Calculated properties

tetragonal intermetallic LaScPd6 (P4/mmm, No. 123) by HISS -> density of states within about 0.4 eV of the Fermi level 0.216 states/eV per atom
Ti4AgAl5 (P4/mmm), neutral Ti vacancy (site 2 of 2), 40-atom cell by r2SCAN -> density of states within about 0.4 eV of the Fermi level 0.625 states/eV per atom
rhombohedral Lu8O8H7F (R3m, No. 160) by DD-RSH-CAM+SOC -> theoretical band gap 5.34 eV
trigonal intermetallic Mg3La3Ir2Au (P31m, No. 157) by PBEsol -> lattice constant a 7.552 Å, lattice constant c 4.094 Å
Mn2Ni4Zn3 (C2/m), (001) surface, 22.1 Å film by MACE-MPA-0 (machine-learned potential) -> surface energy 1.43 J/m2
trigonal intermetallic CsNa4LiBi2 (P3m1, No. 156) by PBEsol -> density 3.909 g/cm³, mean distance to the nearest neighbour 3.170 Å, lattice constant a 5.380 Å, lattice constant c 11.01 Å, mean distance from Na to its 6 nearest neighbours 3.286 Å, mean distance from Li to its 6 nearest neighbours 3.315 Å
SrMg5In6 (Cmmm), (010) surface, 7.1 Å film by r2SCAN -> work function 3.88 eV
tetragonal zirconium silicide Zr2Si (I4/mcm, No. 140), tungsten-on-zirconium substitution, 1/16 substitution by MGGAC -> density of states within about 0.4 eV of the Fermi level 0.435 states/eV per atom
monoclinic barium antimonide BaSb3 (C2/m, No. 12), silicon-on-antimony substitution (3-fold site), 1/24 substitution by HSE06 -> substitution energy 0.75 eV
orthorhombic ordered Hf0.25Zr0.75Co (Pmmm, No. 47), neutral vacancy on the zirconium sublattice (site 2 of 2), 32 atoms per supercell, pure elements as reference by PET-OMat-S (machine-learned potential) -> formation energy 1.62 eV
cubic intermetallic NbNiCuAl (F-43m, No. 216), neutral antisite aluminum on the niobium sublattice, 32-atom host supercell by PBEsol -> density of states within about 0.4 eV of the Fermi level 0.477 states/eV per atom
tetragonal intermetallic MgYPt2(110) surface (P4/mmm, No. 123), 9.8 Å thick film by rVV10 -> density of states within about 0.2 eV of the Fermi level 0.359 states/eV per atom
wurtzite-stannite MgCu2SiSe4 by HSE06 -> lattice constant a 7.983 Å, lattice constant b 6.835 Å, lattice constant c 6.539 Å; vs experimental value: a = 7.953, b = 6.797, c = 6.507 Å (single crystal, 293 K, single-crystal X-ray diffraction, on the paper's own axes)
MgLaCu2Si2 (C2/m), neutral La vacancy, 24-atom cell by MS-PBEl -> density of states within about 0.4 eV of the Fermi level 0.361 states/eV per atom
Cd2Zn3S3Se2 (Imm2) by HSE06 -> formation energy -0.85 eV/atom
tetragonal intermetallic HfCo2Al5 (I4/mmm, No. 139) by PET-OMat-S (machine-learned potential) -> bulk modulus 126 GPa
rhombohedral vanadium iridium carbide V2IrC(11-20) surface (R3m, No. 160), 5.6 Å thick film by SevenNet-0 (machine-learned potential) -> surface energy 2.89 J/m2
monoclinic HZn2BO4 (P2_1, No. 4), iron-on-zinc substitution (site 2 of 2), 1/8 substitution by r²SCAN+rVV10 (remark: doubtful: it relaxed to a cell whose proportions differ from the given one's by over 8%) -> net spin moment of the cell 4 μB, largest spin moment on one atom 3.393 μB
Ba2GeNAs (P21/m), (010) surface, 4.2 Å film by r2SCAN -> ionization energy 3.01 eV
In4Ga3AlSb8 (Cm), Cd substituting for Ga (site 2 of 3), 1 in 6 by r2SCAN -> substitution energy 0.48 eV
monoclinic intermetallic Au4AgSn(100) surface (C2/m, No. 12), 9.6 Å thick film by HISS (remark: doubtful: it includes the strain energy of another functional's geometry) -> surface energy 0.72 J/m2
triclinic barium iridium oxide BaIrO5 (P-1, No. 2) by PBEsol -> lowest optical phonon at the zone centre (negative if imaginary) 59.89 cm⁻¹
tetragonal intermetallic CaMgBi(100) surface (I4/mmm, No. 139), 9.0 Å thick film by LDA -> work function 3.31 eV
orthorhombic intermetallic RuCoZn6 (Pmm2, No. 25) by r2SCAN -> volume 13.0 Å³/atom